PBEsol predicts that a (112̄0) slab of trigonal Y₂CH₂ (P3̄m1, trigonal) (7.3 Å film) has an electron affinity of 2.37 eV. LAK gives a (001) slab of cubic SrSi₂ (4.9 Å film) (remark: doubtful: it includes the strain energy of another functional's geometry) an E_surf of 0.87 J m⁻². PBE predicts that S at the N position (S_N) in cubic Ge₃N₄ (I4̄3d, cubic) (1 in 16) (remark: doubtful: it includes the strain energy of another functional's geometry) has a substitution energy E_sub of 2.39 eV. MACE-MPA-0+D3(BJ) (machine-learned potential) gives a neutral O vacancy (next to 1 Ti) in Ba2ZrTiO6 (P4mm) (30-atom cell, from the pure elements) a formation enthalpy of 5.23 eV. PBE gives a (101̄0) slab of trigonal intermetallic Ti₂NbAl₃ (P3̄m1, trigonal) (15.6 Å film) a calculated VBM–CBM gap of 0.00 eV. PET-OMat-S+D3(BJ) (machine-learned potential) predicts that a (100) slab of orthorhombic indium gallium nitride (InGaN₂) (Pmn2₁, orthorhombic) (6.8 Å film) has an E_surf of 1.60 J m⁻². PBE gives In4Sb3As (P-43m) a mean atomic volume of 34.8 A^3/atom. PBEsol predicts that a neutral Ga-on-Zn antisite (Ga_Zn) in rhombohedral indium gallium zinc oxide (InGaZnO₄) (R3m, rhombohedral) (28-atom cell) has an average outward displacement of the defect's nearest neighbors of -0.095 Å and a greatest distance moved by any host atom of 0.098 Å. SevenNet-l3i5 (machine-learned potential) gives monoclinic aluminum indium gallium antimonide (Al₂InGa₂Sb₅) (C2, monoclinic) a longitudinal wave velocity of the polycrystalline aggregate of 3.474 km s⁻¹, an isotropic aggregate V_S of 1.853 km s⁻¹ and a Debye characteristic temperature from elastic data of 195.8 K. r2SCAN predicts that a (100) slab of tetragonal thorium copper germanide (ThCu₂Ge₂) (I4/mmm, tetragonal) (6.2 Å film) has a vacuum work function of 4.23 eV. PBE+D3(BJ) gives InGa3Se4 (P1) a mean atomic volume of 23.8 A^3/atom. MACE-MPA-0 (machine-learned potential) gives a (010) slab of monoclinic Sc₂GeHfO₇ (Cm, monoclinic) (8.8 Å film) an E_surf of 1.10 J m⁻². PBEsol gives a (001) slab of chlorargyrite (AgCl) (8.2 Å film) a calculated minimum direct band gap of 2.495 eV. Measurements on bulk AgCl (Fm-3m) find a smallest direct gap of 5.1 eV (roughly, at an unstated temperature, from the absorption edge). PBEsol predicts that a film, in (001) orientation, of copper sulfide (Cu₂S) (about 8 Å thick) has a calculated VBM–CBM gap of 0.96 eV. r2SCAN gives K substituting for Sr in Sr2NiTeO6 (I4/m) (1 in 10) (remark: not the ground state; doubtful: the moment doesn't fit the electron count, so bands are partly filled on this k-mesh) a calculated largest gap near E_F of 1.532 eV and a calculated E_LUMO − E_HOMO of 0.000 eV. Experiment gives undoped Sr2NiTeO6 (C2/m) a band gap of 3.71 eV (powder, 298 K, diffuse reflectance). vdW-DF-cx gives 1T-TiSe₂ a density of states within about 0.4 eV of the Fermi energy of 0.305 states/eV per atom. PET-MAD-S 1.6 (machine-learned potential) gives orthorhombic TaNb₂CN₂ (Imm2, orthorhombic) a lowest optical-branch frequency at the BZ center (negative for an imaginary mode) of 24.05 1/cm. PBEsol gives a (100) slab of orthorhombic bismuth indium oxide (BiInO₃) (Pnma, orthorhombic) (9.1 Å film) (remark: doubtful: it includes the strain energy of another functional's geometry) an E_surf of 0.87 J m⁻². r2SCAN predicts that a (100) slab of tetragonal yttrium scandium indium nitride (YSc₂InN₄) (I4̄m2, tetragonal) (6.9 Å film) has an IP of 3.80 eV. r²SCAN+rVV10 gives a (100) slab of C11b FeAl₂ (8.9 Å film) (remark: doubtful) a vacuum work function of 4.20 eV. PBEsol predicts that a (110) slab of cubic lithium zinc germanide (Li₂ZnGe) (F4̄3m, cubic) (6.5 Å film) has a vacuum work function of 3.96 eV. SevenNet-l3i5 (machine-learned potential) gives the (110) surface of AgGaTe2 (I-42d) (6.7 Å film) an E_surf of 0.23 J m⁻². vdW-DF-cx gives trigonal YGe₂InTe₅ (P3m1, trigonal) a calculated E_LUMO − E_HOMO of 0.176 eV. PBEsol predicts that a neutral Y vacancy (V_Y) (site 3 of 3) in trigonal yttrium scandium indium phosphide (Y₃Sc₂InP₆) (P3m1, trigonal) (48-atom cell, from the pure elements) has a formation enthalpy of 6.19 eV. optB88-vdW predicts that a neutral Zr vacancy in Hf3ZrC4 (Cmmm) (32-atom cell) has a density of states within about 0.4 eV of the Fermi energy of 0.277 states/eV per atom. MACE-MPA-0 (machine-learned potential) gives a neutral Ge vacancy (V_Ge) (site 1 of 2) in monoclinic SnGe₂Si₃N₈ (Pm, monoclinic) (28-atom cell, from the pure elements) a formation enthalpy of 7.83 eV. PBE gives Cu3BrI2 (Imm2) a lowest optical-branch frequency at the BZ center (negative for an imaginary mode) of 42.20 1/cm. PBE predicts that a (112̄0) slab of rhombohedral GaAl₄As₄Sb (R3m, rhombohedral) (8.3 Å film) has an E_surf of 0.58 J m⁻². LDA gives ilmenite-type CdSnO₃ a calculated largest gap near E_F of 0.802 eV and a calculated E_LUMO − E_HOMO of 0.802 eV. As measured, it has a band gap of 3.07 eV (ilmenite). LDA gives rhombohedral bismuth selenide (Bi₃Se₄) (R3̄m, rhombohedral) a density of states within about 0.2 eV of the Fermi energy of 0.389 states/eV per atom. HSE06@PBE gives the (11-20) surface of hexagonal La2O3 (P-3m1) (9.8 Å film) an electron affinity of 0.95 eV. In the lab, La2O3 (P-3m1) shows an electron affinity of 1.9 eV. r2SCAN gives a neutral Ta-on-W antisite in TaW2 (Fmmm) (36-atom cell) a density of states within about 0.4 eV of the Fermi energy of 0.497 states/eV per atom.